DFT results

## monoclinic Sr2CoWO6 (space group No. 14)
r2SCAN+U results
highest magnetic moment on any atom: 2.62 Bohr magnetons
magnetization: 0.00 T
magnetic energy difference ΔE = E_other − E_FM (lowest-energy other order): -9 meV per magnetic atom
expt.: ordered moment = 2.35 μB (powder, for Co, 4 K, neutron diffraction)

## Na5Mn6P6 (space group Cmm2)
DFT-r2SCAN results
highest magnetic moment on any atom: 3.62 Bohr magnetons
magnetization: 0.00 T
magnitude of the spin polarisation P at the Fermi energy: 0.0 %
magnetic energy difference ΔE = E_other − E_FM (lowest-energy other order): -470 meV per magnetic atom

## tetragonal EuAu2Si2 (space group No. 139)
DFT-PBE results
highest magnetic moment on any atom: 6.70 Bohr magnetons
magnetization: 0.00 T
magnitude of the spin polarisation P at the Fermi energy: 0.0 %
magnetic energy difference ΔE = E_other − E_FM (lowest-energy other order): -6 meV per magnetic atom

## tetragonal CoIrGa (space group No. 123)
DFT-PBEsol results
highest magnetic moment on any atom: 1.91 Bohr magnetons
magnetization: 0.46 T
magnitude of the spin polarisation P at the Fermi energy: 33 %
magnetic energy difference ΔE = E_other − E_FM (lowest-energy other order): 18 meV per magnetic atom

## cubic perovskite AgNiF3
r2SCAN+rVV10 results
highest magnetic moment on any atom: 1.67 Bohr magnetons
magnetization: 0.00 T
magnetic energy difference ΔE = E_other − E_FM (lowest-energy other order): -131 meV per magnetic atom

## tetragonal Mn2TaO6 (space group No. 102)
r2SCAN+U results
highest magnetic moment on any atom: 3.28 Bohr magnetons
magnetization: 0.86 T
magnetic energy difference ΔE = E_other − E_FM (lowest-energy other order): 17.2 meV per magnetic atom

## trigonal CoMnF6 (space group No. 149)
r2SCAN+U results
highest magnetic moment on any atom: 2.63 Bohr magnetons
magnetization: 0.78 T
magnetic energy difference ΔE = E_other − E_FM (lowest-energy other order): 5 meV per magnetic atom

## Zn3FeSe4 (space group Cm)
DFT-r2SCAN results
highest magnetic moment on any atom: 3.29 Bohr magnetons
magnetization: 0.00 T
magnetic energy difference ΔE = E_other − E_FM (lowest-energy other order): -117 meV per magnetic atom

## Cs2Co2O5 (space group Cccm)
DFT-r2SCAN results
highest magnetic moment on any atom: 2.64 Bohr magnetons
magnetization: 0.00 T
magnetic energy difference ΔE = E_other − E_FM (lowest-energy other order): -526 meV per magnetic atom

## monoclinic Cs2FeGaS4 (space group No. 12)
DFT-r2SCAN results
highest magnetic moment on any atom: 3.42 Bohr magnetons
magnetization: 0.00 T

## triclinic Li2Mn2O5 (space group No. 2)
DFT-r2SCAN results
highest magnetic moment on any atom: 2.45 Bohr magnetons
magnetization: 0.00 T
magnetic energy difference ΔE = E_other − E_FM (lowest-energy other order): -6 meV per magnetic atom

## hexagonal MnO (space group No. 194)
r2SCAN+U results
highest magnetic moment on any atom: 4.24 Bohr magnetons
magnetization: 0.00 T
magnetic energy difference ΔE = E_other − E_FM (lowest-energy other order): -89 meV per magnetic atom
expt.: MnO (Fm-3m): ordered moment = 4.79 μB (for Mn)

## monoclinic Rb2CrCl4 (space group No. 14)
r2SCAN+rVV10 results
highest magnetic moment on any atom: 3.41 Bohr magnetons
magnetization: 0.00 T
magnetic energy difference ΔE = E_other − E_FM (lowest-energy other order): -2 meV per magnetic atom
expt.: Rb2CrCl4 (K2NiF4 type, I4/mmm): ordered moment = 3.8 μB (for Cr, 4.3 K, neutron scattering); Rb2CrCl4 (phase not stated): saturation magnetisation = 0.227 T

## MnSb2O6 (space group P42/mnm)
r2SCANh results
highest magnetic moment on any atom: 4.18 Bohr magnetons
magnetization: 0.00 T
magnetic energy difference ΔE = E_other − E_FM (lowest-energy other order): -6 meV per magnetic atom
expt.: MnSb2O6 (P321): ordered moment = 4.12 μB (for Mn, 6 K, neutron powder diffraction); MnSb2O6 (trigonal chiral layered, P321): saturation moment per atom = 0.5444 μB (powder, in a saturating field, 2.4 K, pulsed-field magnetisation)

## monoclinic La8Ni4Br7 (space group No. 12)
DFT-r2SCAN results
remark: the magnetic order is undecided
highest magnetic moment on any atom: 0.24 Bohr magnetons
magnetization: 0.00 T
magnitude of the spin polarisation P at the Fermi energy: 0.0 %
magnetic energy difference ΔE = E_other − E_FM (lowest-energy other order): -4 meV per magnetic atom

## tetragonal KFeI4 (space group No. 125)
r2SCAN+rVV10 results
highest magnetic moment on any atom: 3.70 Bohr magnetons
magnetization: 0.00 T
magnetic energy difference ΔE = E_other − E_FM (lowest-energy other order): -31 meV per magnetic atom

## triclinic Mn10Fe10B19 (space group No. 1)
DFT-r2SCAN results
highest magnetic moment on any atom: 2.29 Bohr magnetons
magnetization: 1.46 T
magnitude of the spin polarisation P at the Fermi energy: 9 %
magnetic energy difference ΔE = E_other − E_FM (lowest-energy other order): 34 meV per magnetic atom

## K2Cr3F9 (space group Cm)
r2SCAN+U results
highest magnetic moment on any atom: 3.06 Bohr magnetons
magnetization: 0.64 T

## monoclinic CoTiCl5 (space group No. 12)
r2SCAN+U results
highest magnetic moment on any atom: 2.67 Bohr magnetons
magnetization: 0.00 T
magnetic energy difference ΔE = E_other − E_FM (lowest-energy other order): -2 meV per magnetic atom

## tetragonal Mg2CoF6 (space group No. 136)
r2SCAN+U results
remark: the magnetic order is undecided
highest magnetic moment on any atom: 2.65 Bohr magnetons
magnetization: 0.35 T
magnetic energy difference ΔE = E_other − E_FM (lowest-energy other order): 0.0 meV per magnetic atom

## monoclinic LiAg3Mn2O6 (space group No. 12)
DFT-PBE results
highest magnetic moment on any atom: 2.39 Bohr magnetons
magnetization: 0.00 T
magnetic energy difference ΔE = E_other − E_FM (lowest-energy other order): -22 meV per magnetic atom

## LiMn2CuN (space group P4/mmm)
DFT-PBE results
highest magnetic moment on any atom: 2.15 Bohr magnetons
magnetization: 0.00 T
magnitude of the spin polarisation P at the Fermi energy: 0.0 %
magnetic energy difference ΔE = E_other − E_FM (lowest-energy other order): -125 meV per magnetic atom

## FeVO4 (space group Cmcm)
PBE+U results
highest magnetic moment on any atom: 3.89 Bohr magnetons
magnetization: 0.00 T
magnetic energy difference ΔE = E_other − E_FM (lowest-energy other order): -41 meV per magnetic atom
expt.: FeVO4 (P-1): ordered moment = 4.51 μB (for Fe, the largest of three sites, along the ellipse's major axis, at 2 K, by neutron diffraction)

## tetragonal Rb2CuFeCl6 (space group No. 139)
r2SCAN+U+rVV10 results
remark: the magnetic order is undecided
highest magnetic moment on any atom: 3.46 Bohr magnetons
magnetization: 0.15 T
magnetic energy difference ΔE = E_other − E_FM (lowest-energy other order): 1 meV per magnetic atom